First-principles data

| Formula | Space group | System | Theory | Calculated band gap [eV] | lab value |
|---|---|---|---|---|---|
| InGaN2 | P3m1 | at 6 GPa | B1WC | 1.60 | In0.5Ga0.5N (alloy, wurtzite, P63mc): band gap = 1.75 eV (film, 295 K, optical absorption) |